Q: What does Tersoff (force field) give for SiGe3 in P3m1 (-1.5% biaxial strain in the (0001) plane)?
A: The average volume per atom is 21.4 Å^3/atom.

Task: estimate the PET-MAD-S 1.6 (machine-learned potential) result for Hf5Al2N3 in No. 166 (-1% uniaxial strain along [11-20]).
Answer: average volume per atom 14.7 Å^3/atom

Q: What does r2SCAN+D3(BJ) give for C4H8N10O8 in No. 2 (at 4.5 GPa)?
A: The average volume per atom is 8.2 Å^3/atom.
When C4H8N10O8 (P-1) at ambient pressure is measured, the volume is 9.79 Å³/atom (296 K, diffraction).

Q: What does PBEsol give for FeNi9Cu2 in P4/mmm (-2.4% uniaxial strain along [001])?
A: The average volume per atom is 10.5 Å^3/atom.

Q: What does PET-MAD-S 1.6 (machine-learned potential) give for Sc2Ti2Ir3 in No. 166 (+1.5% uniaxial strain along [1-100])?
A: The average volume per atom is 17.6 Å^3/atom.

Task: estimate the LDA result for Zr4S4Se3Te in No. 156.
Answer: average volume per atom 22.6 Å^3/atom

Q: What does r2SCAN+D3(BJ) give for Br in Cmce?
A: The average volume per atom is 31.2 Å^3/atom.
When it is measured, the volume is 32.57 Å³/atom (123 K, diffraction).

Q: What does r2SCAN give for Pb2MgSTeSe in No. 8?
A: The average volume per atom is 27.7 Å^3/atom.

Q: What does r2SCAN+SOC give for La4TaAs2Te in No. 10?
A: The average volume per atom is 30.8 Å^3/atom.

Task: estimate the PET-OMAD-S (machine-learned potential) result for Hf3TiN2 in No. 38 (+1% biaxial strain in the (001) plane).
Answer: average volume per atom 14.5 Å^3/atom

Q: What does SG4 give for Ca8Cu in No. 225?
A: The average volume per atom is 38.4 Å^3/atom.

Task: estimate the r2SCAN result for BaSrLaTaO6 in No. 8 (+1.5% uniaxial strain along [001]).
Answer: average volume per atom 15.8 Å^3/atom